Simulation summary

We ran r²SCAN on HgMnS2 (P3m1) (remark: not the ground state) and found that its largest on-site spin moment is 4.330 μ_B.
We ran PBEsol on MnVAs$_2$Br$_2$ (Pm) (+3% shear strain between [010] and [001]) and found that its largest on-site spin moment is 2.956 μ_B, its strain energy is 1.753 meV per atom and its shear stress is 0.927 GPa.
When a nanosheet of CrOBr is calculated with PBEsol, the largest on-site spin moment is 2.394 μ_B.
When monoclinic KCrF$_3$ is calculated with PBE, the largest on-site spin moment is 3.693 μ_B. Experiment gives it an ordered moment of 3.34 μB (for Cr, at 10 K, by neutron diffraction, on a polycrystal).
We ran PBE+U on LiFeNbO$_4$ (P4$_3$22) and found that its largest on-site spin moment is 3.720 μ_B.
We ran r²SCAN on Ba$_2$MnIn$_2$O$_6$ (I4/mmm) and found that its largest on-site spin moment is 3.980 μ_B.
When Mo$_3$CrN$_4$ (C2/m) is calculated with HSEsol, the largest on-site spin moment is 2.231 μ_B.
When BaMnO3 (R3m) (+1.5% biaxial strain in the (0001) plane) is calculated with HSE06, the largest on-site spin moment is 2.935 μ_B. Measurements on unstrained BaMnO3 (P63/mmc) find an ordered moment of 1.31 μB (for Mn, 1.7 K, neutron powder diffraction).
When pyrochlore Y$_2$V$_2$O$_7$ is calculated with r²SCAN, the largest on-site spin moment is 1.030 μ_B.
We ran r²SCAN on CaLaCrO$_4$ (Cmcm) and found that its largest on-site spin moment is 2.740 μ_B.
We ran PBEsol on GdLaAg4Sn4 (P4mm) (+1% biaxial strain in the (110) plane) and found that its largest on-site spin moment is 6.746 μ_B, its strain energy is 1.615 meV per atom and its average in-plane stress (tensile positive) is 1.227 GPa.
When MnCo$_3$PbGa$_3$ (R3) (+1% biaxial strain in the (0001) plane) is calculated with PW91, the largest on-site spin moment is 3.073 μ_B.
We ran PBE+U on MnAs$_2$O$_4$ (P4$_2$/mbc) and found that its largest on-site spin moment is 4.600 μ_B.
We ran PBEsol on Na2FeO3 (Cmc21) (-0.5% biaxial strain in the (001) plane) and found that its largest on-site spin moment is 2.605 μ_B, its strain energy is 0.268 meV per atom and its average in-plane stress (tensile positive) is -0.485 GPa.
We ran PBE on a nanosheet of Ge$_2$MoCrTe$_6$ (+1% biaxial strain in its plane) and found that its largest on-site spin moment is 3.173 μ_B, its strain energy is 1.610 meV per atom and its average in-plane stress σ$_{2D}$ (+ tensile, − compressive) is 0.640 N/m.
We ran PBE on a nanosheet of CuBrCl and found that its largest on-site spin moment is 0.003 μ_B.